Calculated properties

| Formula | Case | Theory | Result | expt. |
|---|---|---|---|---|
| NaCl-type strontium sulfide | +0.5% [001] uniaxial strain | LAK | cell volume per atom 28 Å^3/atom | unstrained SrS (Fm-3m): volume = 27.26 Å³/atom (diffraction) |
| ZnSe (zinc selenide) | -0.8% biaxial strain parallel to (001) | DFT-PBEsol | arithmetic mean of the Voigt and Reuss shear moduli 28.69 GPa; Young's modulus (Voigt–Reuss–Hill average) 75.43 GPa; total energy per atom referenced to zero strain 0.925 meV atom⁻¹; ν (Hill average) 0.315; isotropic aggregate VP 4.428 km s⁻¹ | unstrained ZnSe (F-43m): shear modulus = 29 GPa (polycrystal, 298 K), Young's modulus = 75.4 GPa (polycrystal, ultrasonic pulse-echo overlap), longitudinal speed of sound = 4.58 km/s; unstrained ZnSe (zinc blende, F-43m): Poisson's ratio = 0.28 |